Computed values

- Eu2Cu6P5 in I4/mmm: r2SCAN average volume per atom 15.3 Å³/atom; vs experiment: volume = 15.72 Å³/atom (293 K, diffraction)
- AgBiO3 in R-3: r2SCAN+rVV10 mass per unit volume 8.41 g cm⁻³, energy above the lowest-energy combination of other phases 72 meV atom⁻¹, E_coh per atom 3.56 eV atom⁻¹, electronic DOS g(EF) 0.17 per eV per atom; vs experiment: density = 8.18 g/cm³ (ilmenite-type, 296 K, from unit cell, neutron powder diffraction)